Simulation summary

GaScO3 (space group R3m) was studied in SevenNet-0 (machine-learned potential) (remark: doubtful: the cell is unstable against strain in DFT), where its elastic tensor component C11 equals 227.3 GPa, its elastic tensor component C12 equals 216.7 GPa, its elastic tensor component C13 equals 65.23 GPa, its elastic tensor component C33 equals 289.6 GPa and its elastic tensor component C44 equals 46.60 GPa.
ordered Si0.5Ge0.5 (space group P3m1) (+1% strain applied along the [0001] axis) was studied in GFN1-xTB (tight binding) (remark: without LO-TO splitting), where its ω_max(Γ) equals 431 1/cm. Measurements on Si0.5Ge0.5 (diamond-type random alloy, Fd-3m) find a highest zone-centre phonon of 490 cm⁻¹ (film, 300 K, Raman scattering).
BaPdF4 (space group I4/mcm) (under biaxial strain of -1.5% in the (110) plane) was studied in DFT-PBE, where its lattice parameter a equals 6.281 angstrom, its c equals 10.85 angstrom, its crystallographic density Dx equals 4.964 g/cm³, its nearest-neighbor distance averaged over all atoms equals 2.110 angstrom, its smallest first-neighbour distance of palladium equals 1.994 angstrom and its longest Pd bond length in the first coordination shell equals 1.997 angstrom. Experiment gives unstrained BaPdF4 (KBrF4 type, I4/mcm) a = 6.12, c = 10.981 Å and a density of 5.16 g/cm³ (X-ray).
Within DFT (LDA), Pb3W2O9 (space group R-3c) (in the Ba3W2O9 lattice) is found to have a calculated bandgap energy of 2.81 eV.
Within DFT-PBEsol, InNaO (space group P4/mmm) (+1.5% biaxial strain in the (110) plane) is found to have a lattice parameter a of 3.357 angstrom, a c of 4.512 angstrom, a crystallographic density Dx of 5.024 g/cm³, a nearest-neighbor distance averaged over all atoms of 2.286 angstrom, a smallest first-neighbour distance of sodium of 2.345 angstrom and a longest Na bond length in the first coordination shell of 2.402 angstrom.
Ta3VW2N6 (space group Pmm2) (under biaxial strain of -1.5% in the (001) plane) was studied in DFT-PBEsol, where its volume equals 9.9 Å³/atom.
Within PET-OMAD-S (machine-learned potential), Li2PdH4 (space group I4/mmm) is found to have a ΔEf of -0.35 eV/atom.
ordered Mg0.75Zn0.25O (space group R-3m) was studied in DFT-PBEsol (remark: doubtful: it includes the strain energy of another functional's geometry), where its ΔEf equals -2.43 eV/atom.
Within PET-OMat-S (machine-learned potential), a 2D form of Bi2SeTe2 is found to have a ΔEf of -0.26 eV/atom.
Within DFT-PBEsol, Ba2SrTi3O9 (space group Cmmm) (+3% biaxial strain in the (001) plane) is found to have a calculated smallest valence-to-conduction band gap at the same k-point of 1.851 eV.
Within DFT-PBE, Pb3ZrTi2O9 (space group P4/mmm) is found to have a lowest optical-branch frequency at the BZ center (negative for an imaginary mode) of -232.4 1/cm.
Within SevenNet-l3i5 (machine-learned potential), Ag7Cu5Sn3Sb (space group Pmm2) is found to have a bulk modulus B0 of 85 GPa.
Ti3NbSi2Ge2 (space group Pmmm) (at p = 16 GPa) was studied in DFT-PBE, where its DOS within ~0.2 eV of EF equals 0.572 states/eV per atom.
La2TiFeO6 (space group Amm2) was studied in DFT-r2SCAN, where its ΔEf equals -3.03 eV/atom.
Within GFN1-xTB (tight binding), Ga2AlAs3 (space group P3m1) is found to have a bulk modulus B0 of 57 GPa.
La3NbO7 (space group Cmcm) (+1.2% strain applied along the [100] axis) was studied in PET-MAD-S 1.6 (machine-learned potential), where its volume equals 14.9 Å³/atom. Experiment gives unstrained La3NbO7 (Cmcm) a volume of 15.01 Å³/atom (diffraction).
Within DFT (LDA), rock salt PbTe (space group Fm-3m) is found to have a volume of 32.1 Å³/atom. As measured, it has a volume of 33.90 Å³/atom (diffraction).
Ti5CN4 (space group I4/m) was studied in CHGNet 0.3.0 (machine-learned potential), where its volume equals 9.7 Å³/atom.
Within DFT-PBEsol, C40 CrSi2 (space group P6_222) (+3% [0001] uniaxial strain, lateral dimensions fixed) (remark: without LO-TO splitting) is found to have an ω_max(Γ) of 456 1/cm. Experiment gives CrSi2 (P6222) a highest zone-centre phonon of 456 cm⁻¹ (the highest Raman-active mode, at 295 K, by Raman spectroscopy, on a single crystal).
Within PET-OMat-S (machine-learned potential), NbZr3Si4 (space group Pmmm) is found to have a lowest optical-branch frequency at the BZ center (negative for an imaginary mode) of -85.72 1/cm.
ordered Cd0.5Zn0.5Sb2 (space group F222) was studied in DFT-PBE (remark: doubtful), where its DOS within ~0.2 eV of EF equals 0.052 states/eV per atom.
B2 SiRu was studied in DFT-PBE, where its volume equals 12.7 Å³/atom.
ordered Hg0.5Mg0.5Se0.5Te0.5 (space group P4/mmm) was studied in DFT-PBEsol, where its volume equals 24.4 Å³/atom.
Within DFT-PBE, MnSbO3 (space group C2/c) (ferromagnetically ordered) is found to have a ΔEf of -1.39 eV/atom.
Within WC, hexagonal Li3Sb (space group P63/mmc) is found to have a bulk modulus B0 of 30 GPa.
VMoO5 (space group I4mm) was studied in DFT-PBE, where its volume equals 16.7 Å³/atom. Experiment gives VMoO5 (P4/n) a volume of 13.30 Å³/atom (diffraction).
Within DFT-PBE, a sheet of In2NCl is found to have an average electron effective mass of 0.14 m_0.
Si was studied in PET-MAD-S 1.6 (machine-learned potential), where its polycrystalline transverse sound velocity equals 4.923 km s⁻¹ and its elastic-constant Debye temperature TD equals 596.6 K. When it is measured, the transverse speed of sound is 5.84 km/s (approximate) and the Debye temperature is 640 K (bulk value).
Within rev-vdW-DF2, WHfSSe3 (space group P3m1) is found to have a ΔEf of -0.91 eV/atom.
Within B3LYP, Hf3Si3N8 (space group R3) is found to have a calculated bandgap energy of 4.43 eV.
ordered Sc0.5In0.5N (space group P4/mmm) was studied in DFT-PBEsol, where its bulk modulus B0 equals 192 GPa.
Within DFT-PBE, LaFe3Ni2Ga (space group P6_3/mmc) is found to have a maximum spin magnetic moment on a single atom of 2.300 μ_B.